zinc blende AlP (+0.5% biaxial strain parallel to (110)) was studied in PBEsol (remark: without LO-TO splitting), where its top optical phonon equals 431 cm-1. Measurements on unstrained AlP (zincblende, F-43m) find a zone-centre TO phonon of 54.5 meV. tetragonal PbO (-1.5% biaxial strain parallel to (001)) was studied in rev-vdW-DF2 (remark: without LO-TO splitting), where its top optical phonon equals 418 cm-1. Within PET-OMat-S (machine-learned potential), Nb2HfCN2 in P-3m1, no. 164 (remark: without LO-TO splitting) is found to have a top optical phonon of 633 cm-1. Within SevenNet-0 (machine-learned potential), Cu3AgZr2 in P3m1, no. 156 (remark: without LO-TO splitting) is found to have a top optical phonon of 217 cm-1. ThCN in C2/m, no. 12 (+2% biaxial strain parallel to (100)) was studied in r2SCAN (remark: without LO-TO splitting), where its top optical phonon equals 1894 cm-1. Within MACE-MPA-0 (machine-learned potential), AlGaIn2S6 in R3, no. 146 (remark: without LO-TO splitting) is found to have a top optical phonon of 331 cm-1. ZrHfPb2O6 in P4mm, no. 99 was studied in SevenNet-l3i5+D3(BJ) (machine-learned potential) (remark: without LO-TO splitting), where its top optical phonon equals 772 cm-1. Within PBE, Ga2La in P6/mmm, no. 191 (remark: without LO-TO splitting) is found to have a top optical phonon of 228 cm-1. Within PET-OMAD-S (machine-learned potential), fluorite-type CoSi2 in Fm-3m, no. 225 (uniaxial strain ∥ [111]: +1%) (remark: without LO-TO splitting) is found to have a top optical phonon of 338 cm-1. rock-salt SiC in Fm-3m (+3% biaxial strain in the (001) plane) was studied in GFN1-xTB (tight binding) (remark: without LO-TO splitting), where its top optical phonon equals 437 cm-1. In the lab, unstrained SiC (3-layer polytype, F-43m) shows a highest zone-centre phonon of 795 cm⁻¹ (Raman). Within revPBE, PbGe3O8 in Cmmm, no. 65 (remark: without LO-TO splitting) is found to have a top optical phonon of 717 cm-1. HgCdSTe in R3m, no. 160 was studied in PBE (remark: without LO-TO splitting), where its top optical phonon equals 241 cm-1. Within GFN1-xTB (tight binding), a 2D form of MoS2 (+1.6% in-plane uniaxial strain perpendicular to the shortest lattice vector) (remark: without LO-TO splitting) is found to have a top optical phonon of 406 cm-1. GeS in R3m, no. 160 was studied in PBEsol (remark: doubtful; without LO-TO splitting), where its top optical phonon equals 149 cm-1. Within r2SCAN, Hg3CdSe4 in P-43m, no. 215 (remark: without LO-TO splitting) is found to have a top optical phonon of 174 cm-1. Mg4SiGe in R-3m (+1.6% biaxial strain in the (0001) plane) was studied in LDA (remark: doubtful; without LO-TO splitting), where its top optical phonon equals 293 cm-1. SnSiC2 in P3m1 (-2.25% biaxial strain in the (0001) plane) was studied in MACE-MPA-0 (machine-learned potential) (remark: without LO-TO splitting), where its top optical phonon equals 718 cm-1. Within SevenNet-0+D3(BJ) (machine-learned potential), ilmenite-type LiNbO3 in R-3 (remark: without LO-TO splitting) is found to have a top optical phonon of 764 cm-1. In the lab, it shows a highest zone-centre phonon of 738 cm⁻¹ (powder, Raman scattering). Within SevenNet-0 (machine-learned potential), FeCo in Pm-3m (on the lattice of TiCo) (remark: without LO-TO splitting) is found to have a top optical phonon of 202 cm-1. MgHgAsBr in R3m was studied in PET-OMat-S (machine-learned potential) (remark: without LO-TO splitting), where its top optical phonon equals 288 cm-1. Within LDA, 3R-MoSe2 in R3m (-3% biaxial strain in the (0001) plane) (remark: without LO-TO splitting) is found to have a top optical phonon of 360 cm-1. When MoSe2 (2H, P63/mmc) is measured, the highest zone-centre phonon is 353 cm⁻¹ (few layers, film, 2 layers, 300 K, confocal Raman). GaScY6N8 in C2/m, no. 12 was studied in PET-OMAD-S (machine-learned potential) (remark: without LO-TO splitting), where its top optical phonon equals 588 cm-1. Within SCAN, wurtzite MgO in P6_3mc, no. 186 (uniaxial strain ∥ [1-100]: -2.4%) (remark: without LO-TO splitting) is found to have a top optical phonon of 554 cm-1. In experiments on unstrained MgO (rocksalt, Fm-3m), the highest zone-centre phonon is 401 cm⁻¹ (powder, IR absorption). wurtzite LaN was studied in r2SCAN (remark: without LO-TO splitting), where its top optical phonon equals 388 cm-1. TiZrHf2S8 in P2/m, no. 10 (uniaxial strain ∥ [010]: +4.5%) was studied in PBE+D3(BJ) (remark: without LO-TO splitting), where its top optical phonon equals 338 cm-1. cubic TiO2 in Fm-3m, no. 225 was studied in PBEsol (remark: without LO-TO splitting), where its top optical phonon equals 578 cm-1. Measurements on TiO2 (rutile, P42/mnm) find a highest zone-centre phonon of 826 cm⁻¹ (B2g, highest Raman-active mode). anti-CdCl2-type Cs2O in R-3m (-2.25% biaxial strain in the (0001) plane) was studied in RPBE (remark: doubtful: it relaxed to a cell whose proportions differ from the given one's by over 8%; without LO-TO splitting), where its top optical phonon equals 271 cm-1. stishovite (SiO2) in P42/mnm (+1.2% shear strain between [100] and [001]) was studied in LDA (remark: without LO-TO splitting), where its top optical phonon equals 944 cm-1. In the lab, unstrained SiO2 (rutile (stishovite), P42/mnm) shows a highest zone-centre phonon of 967 cm⁻¹ (Raman scattering). InSc2YN4 in I-4m2, no. 119 was studied in PBEsol (remark: without LO-TO splitting), where its top optical phonon equals 508 cm-1. Within rigid-ion Morse (force field), SnZn2GeO6 in R3, no. 146 (remark: without LO-TO splitting) is found to have a top optical phonon of 842 cm-1. zinc blende HgSe in F-43m, no. 216 (+1.2% biaxial strain parallel to (111)) was studied in Stillinger-Weber (force field) (remark: without LO-TO splitting), where its top optical phonon equals 214 cm-1. Experiment gives unstrained HgSe (F-43m) a highest zone-centre phonon of 132 cm⁻¹ (far-infrared reflectivity). Within SevenNet-0 (machine-learned potential), InScN2 in P4/mmm, no. 123 (external pressure of 4.5 GPa) (remark: without LO-TO splitting) is found to have a top optical phonon of 460 cm-1.